Simulation summary

* TiO2(B) (C2/m): PET-OMat-S (machine-learned potential) (remark: without LO-TO splitting) highest zone-center phonon 820 cm-1 [experimental value: TiO2 (C2/m): highest zone-centre phonon 857 cm⁻¹ (nanostructure, Raman spectroscopy)]
* Sc2O3 (scandium oxide) (R-3c, #167): PET-MAD-S 1.6 (machine-learned potential) (remark: without LO-TO splitting) highest zone-center phonon 646 cm-1 [experimental value: Sc2O3 (Ia-3): highest zone-centre phonon 669 cm⁻¹ (powder, Raman)]
* MgCuAl4O8 (F-43m): MACE-MPA-0 (machine-learned potential) (remark: without LO-TO splitting) highest zone-center phonon 725 cm-1
* SnCdSSe (R3m, #160): DFT-PBEsol (remark: without LO-TO splitting) highest zone-center phonon 193 cm-1
* GeSi2O6 (C2), +1% uniaxial strain along [001]: DFT-PBE (remark: without LO-TO splitting) highest zone-center phonon 1085 cm-1
* ScAlN2 (C2/m, #12), +3% biaxial strain in the (001) plane, other dimensions held: DFT-PBEsol (remark: without LO-TO splitting) highest zone-center phonon 674 cm-1
* L10 iron platinum (P4/mmm, #123), -1% biaxial strain in the (001) plane: DFT (LDA) (remark: without LO-TO splitting) highest zone-center phonon 242 cm-1
* TiSiO4 (Cmmm): DFT-PBE (remark: without LO-TO splitting) highest zone-center phonon 827 cm-1
* TaNb (Cmmm, #65), +0.75% shear strain between [010] and [001]: SevenNet-l3i5 (machine-learned potential) (remark: without LO-TO splitting) highest zone-center phonon 186 cm-1
* ScV2N2Br (P-6m2, #187): PET-OMat-S (machine-learned potential) (remark: without LO-TO splitting) highest zone-center phonon 500 cm-1
* YbScSb4 (Amm2, #38): PET-OMat-S (machine-learned potential) (remark: without LO-TO splitting) highest zone-center phonon 163 cm-1
* SrPbHf2O6 (P4/mmm, #123): MACE-MPA-0 (machine-learned potential) (remark: without LO-TO splitting) highest zone-center phonon 769 cm-1
* SnGeO4 (Cmmm, #65): DFT-PBE (remark: without LO-TO splitting) highest zone-center phonon 744 cm-1
* Cd7Ge (P4/mmm, #123): DFT-PBEsol (remark: without LO-TO splitting) highest zone-center phonon 125 cm-1
* AgCrSeTe (R3m, #160): DFT-PBEsol (remark: without LO-TO splitting) highest zone-center phonon 255 cm-1
* rhombohedral antimony selenide (R-3m, #166): PBE+D3(BJ) (remark: without LO-TO splitting) highest zone-center phonon 206 cm-1 [experimental value: Sb2Se3 (orthorhombic Pbnm, Pnma): highest zone-centre phonon 213.3 cm⁻¹ (single crystal, Raman spectroscopy)]
* GeSi3 (P3m1, #156): Tersoff (force field) (remark: without LO-TO splitting) highest zone-center phonon 518 cm-1 [experimental value: Si0.75Ge0.25 (diamond-type random alloy, Fd-3m): highest zone-centre phonon 502 cm⁻¹ (film, 300 K, Raman scattering)]
* HfCrW (Imma, #74): SevenNet-0 (machine-learned potential) (remark: without LO-TO splitting) highest zone-center phonon 201 cm-1
* WPI, sheet: DFT-PBEsol (remark: without LO-TO splitting) highest zone-center phonon 307 cm-1
* Sn3Ge2Si (P3m1): DFT (LDA) (remark: without LO-TO splitting) highest zone-center phonon 345 cm-1
* PbZnTe2 (P3m1): PET-OMat-S+D3(BJ) (machine-learned potential) (remark: without LO-TO splitting) highest zone-center phonon 185 cm-1
* Mg3SeTe2 (P-3m1, #164): MACE-MPA-0 (machine-learned potential) (remark: without LO-TO splitting) highest zone-center phonon 267 cm-1
* rock salt indium monotelluride, at 1 GPa: DFT-PBEsol (remark: without LO-TO splitting) highest zone-center phonon 95 cm-1
* Ga4TeSe2S (P3m1, #156), -4.5% biaxial strain in the (0001) plane: PET-MAD-S 1.6+D3(BJ) (machine-learned potential) (remark: without LO-TO splitting) highest zone-center phonon 355 cm-1
* B2 AuLi: PET-OMat-S (machine-learned potential) (remark: without LO-TO splitting) highest zone-center phonon 321 cm-1
* Mg5ZnO6 (Cmmm, #65), at 5 GPa: DFT-PBEsol (remark: without LO-TO splitting) highest zone-center phonon 577 cm-1
* Mg2Cd (Fm-3m): vdW-DF2 (remark: without LO-TO splitting) highest zone-center phonon 189 cm-1
* wurtzite gallium phosphide, +3% biaxial strain in the (11-20) plane: PET-MAD-S 1.6 (machine-learned potential) (remark: without LO-TO splitting) highest zone-center phonon 342 cm-1 [experimental value: unstrained GaP (zinc blende, F-43m): highest zone-centre phonon 367.3 cm⁻¹ (300 K, Raman scattering)]
* Be3Hg2ZnTe6 (P3m1): PET-MAD-S 1.6 (machine-learned potential) (remark: without LO-TO splitting) highest zone-center phonon 481 cm-1
* AgMo3 (Pm-3m): r²SCAN+rVV10 (remark: without LO-TO splitting) highest zone-center phonon 242 cm-1
* PbSi3 (P3m1): DFT-PBE (remark: without LO-TO splitting) highest zone-center phonon 429 cm-1
* wurtzite indium antimonide, +2.4% uniaxial strain along [1-100]: DFT-PBE (remark: without LO-TO splitting) highest zone-center phonon 165 cm-1 [experimental value: unstrained InSb (zinc blende, F-43m): highest zone-centre phonon 180 cm⁻¹ (Raman spectroscopy)]